Calculated properties

Li₂La₂Si₃O₁₀ (No. 139)
functional: GGA-PBEsol
lowest optical phonon at the zone centre (negative if imaginary): -204.8 cm⁻¹

GaB₂Al₃P₆ (No. 157)
functional: GGA-PBEsol
electron effective mass: 0.36 electron masses

MoSTe (No. 160), +1.2% biaxial strain in the (0001) plane
functional: vdW-DF-cx
volume: 21.5 Å³ per atom

MnS2 (Pnnm)
functional: rev-vdW-DF2
remark: not the ground state
density: 4.746 g/cm³
mean distance to the nearest neighbour: 2.233 Å
lattice constant a: 4.673 Å
lattice constant b: 5.534 Å
lattice constant c: 3.222 Å
shortest distance from Mn to another atom: 2.233 Å
observed: MnS2 (cubic, Pa-3): density = 3.463 g/cm³

W₂Mo₂S₃Se₅ (No. 6)
functional: PBE+D3(BJ)
formation energy: -0.76 eV per atom

SbNbTe₄, sheet, +2% uniaxial strain in its plane, at right angles to a shortest lattice vector
functional: GGA-PBEsol
work function: 4.44 eV

NiSiN₂ (No. 156)
functional: MACE-MPA-0 (machine-learned potential)
volume: 10.0 Å³ per atom

Hf₄ZrC₄N (No. 160)
functional: LAK
density of states within about 0.2 eV of the Fermi level: 0.136 states/eV per atom

ordered Mg₀.₄Zn₀.₆O (No. 8), +1.2% biaxial strain in the (001) plane
functional: GGA-PBE
calculated smallest direct gap: 1.747 eV
observed: Mg0.4Zn0.6O (alloy, wurtzite, P63mc): optical gap = 4.35 eV (film, 298 K, direct-gap plot, excitonic edge, barrier layer, optical transmittance)

Ba₂PTaO₆ (No. 123)
functional: MS2
remark: doubtful: it includes the strain energy of another functional's geometry
formation energy: -2.56 eV per atom

ordered Sc₀.₆In₀.₄N (No. 166), +2.4% biaxial strain in the (0001) plane
functional: GGA-PBEsol
hole mass (harmonic mean over directions): 0.577 m_e
mean in-plane stress, positive in tension: 9.860 GPa

TiCo (No. 129)
functional: SevenNet-l3i5 (machine-learned potential)
volume: 13.6 Å³ per atom

α-LiAlO₂ (No. 166), +0.75% biaxial strain in the (0001) plane
functional: GGA-PBEsol
static dielectric constant: 11.7

TiMo₂S₃Se₃ (No. 156)
functional: GFN1-xTB (tight binding)
remark: doubtful: it relaxed to a cell whose proportions differ from the given one's by over 8%
volume: 18.7 Å³ per atom

ZrPtNi₂Si₄ (No. 6), at 8 GPa
functional: GGA-PBEsol
lattice constant a: 4.688 Å
lattice constant b: 3.616 Å
lattice constant c: 6.266 Å
density: 8.100 g/cm³
mean distance to the nearest neighbour: 2.345 Å
shortest distance from Ni to its first shell of neighbours: 2.242 Å

Bi2TiAlO6 (P4/mmm), at 6 GPa
functional: r²SCAN
density of states within about 0.2 eV of the Fermi level: 0.283 states/eV per atom

cubic K₃Sb, at 3 GPa
functional: LDA
lattice constant a: 7.838 Å
density: 3.297 g/cm³
mean distance to the nearest neighbour: 3.394 Å
shortest distance from Sb to its first shell of neighbours: 3.394 Å
longest distance from Sb to its first shell of neighbours: 3.394 Å
change in volume: -12.34 %
observed: K3Sb (Fm-3m) at ambient pressure: a = 8.493 Å (diffraction); K3Sb (cubic, Fm-3m) at ambient pressure: density = 2.59 g/cm³ (X-ray density)

ordered In₀.₈₇₅Al₀.₁₂₅N (No. 6)
functional: PET-OMAD-S (machine-learned potential)
bulk modulus: 138 GPa

TaVO₅ (No. 6)
functional: GGA-PBEsol
remark: doubtful: it includes the strain energy of another functional's geometry
formation energy: -2.47 eV per atom

ZrMoN₂ (No. 166), at 10 GPa
functional: r²SCAN
volume: 10.7 Å³ per atom

Ba₄PbSn₅O₁₅ (No. 123), -2% biaxial strain in the (001) plane
functional: GGA-PBE
lattice constant a: 4.093 Å
lattice constant c: 21.15 Å
density: 7.450 g/cm³
mean distance to the nearest neighbour: 2.230 Å
shortest distance from Sn to its first shell of neighbours: 2.047 Å
longest distance from Sn to its first shell of neighbours: 2.125 Å

MgCuZn (No. 74), -1.6% biaxial strain in the (001) plane
functional: GGA-PBEsol
longest distance from Mg to its first shell of neighbours: 3.066 Å
strain normal to the (001) plane: 1.185 %

cristobalite-like BPO₄, -1.6% biaxial strain in the (001) plane
functional: MACE-MPA-0+D3(BJ) (machine-learned potential)
volume: 10.4 Å³ per atom
observed: unstrained BPO4 (I-4): volume = 10.38 Å³/atom (diffraction)

CoTe (No. 194), at 2 GPa
functional: LAK
volume: 18.0 Å³ per atom